When HfMo6P4 (hafnium molybdenum phosphide) (P-6m2, hexagonal) is calculated with MACE-MPA-0 (machine-learned potential), the atomic volume is 14.5 A^3/atom. When the Y-Pd-Zn-Cd compound Y3Pd3Zn2Cd (Amm2, orthorhombic) is calculated with PBEsol, the atomic volume is 19.6 A^3/atom. As measured, unstrained Cu3SbSe4 (I-42m) has a volume of 22.59 Å³/atom (diffraction). We ran r2SCAN on famatinite-type Cu3SbSe4 (+1% [001] uniaxial strain) and found that its atomic volume is 22.7 A^3/atom. We ran AM05 on InAlO3 (R3c) and found that its atomic volume is 10.3 A^3/atom.